How well do first-principles methods describe K2Ta3Cl9 (C2/m)?

### Volume
| source | value | notes |
|---|---|---|
| rev-vdW-DF2 | 24.98 Å³/atom | calculated |
| r2SCAN+rVV10 | 24.7 Å³/atom | calculated |
| r²SCAN | 25.97 Å³/atom | calculated |
| experiment | 25.31 Å³/atom | 293 K, diffraction |